Np2O5 (C2/c): calculated and measured properties

### Formation energy
| source | value | notes |
|---|---|---|
| measured | -2163 kJ/mol, or -3.202 eV per atom | formation enthalpy, at 298 K |
| DFT-r2SCAN | -3.316 eV/atom | calculated |